At the PBEsol level, Ir substituting for Rh in B2 FeRh (space group Pm-3m) (1 in 16) shows a density of states within about 0.4 eV of the Fermi level of 1.106 states/eV per atom, a spin polarisation near the Fermi level of -58.27 %, a net spin moment of the cell of 66.93 μB and a largest spin moment on one atom of 3.128 μB.

At the LDA level, ordered InP0.4As0.6 (space group Cm, #8) shows a calculated gap between filled and empty levels of 0.000 eV.

At the HSE06 level, a (11-20) slab of hexagonal-diamond Ge (hydrogen-terminated film, 10.0 Å thick) shows an ionization potential of 4.80 eV.

At the PET-OMat-S (machine-learned potential) level, a (0 1 0) slab of SnGaCa2 (space group Amm2, #38) (film 9.1 angstroms in thickness) shows a surface energy of 0.68 J/m2.

According to HSE06@PBE, In2O3 (space group Pbca, #61) has a calculated widest gap near the Fermi level of 2.573 eV and a calculated gap between filled and empty levels of 2.573 eV. In the lab, In2O3 (Ia-3) shows an optical gap of 3.75 eV (undoped).

According to LDA, Sn2CGe (space group R3m) has a volume of 21.3 Å³/atom.

At the PET-OMAD-S (machine-learned potential) level, Si2CGe (space group P3m1, #156) shows a formation energy of 0.30 eV/atom.

At the HSE06@PBE level, the (100) surface of SiO2 (space group P21) (13.1 Å film) shows a calculated smallest direct gap of 3.686 eV. As measured, bulk SiO2 (P42/mnm) has an optical gap of 8.75 eV (single crystal, 290 K, optical absorption threshold).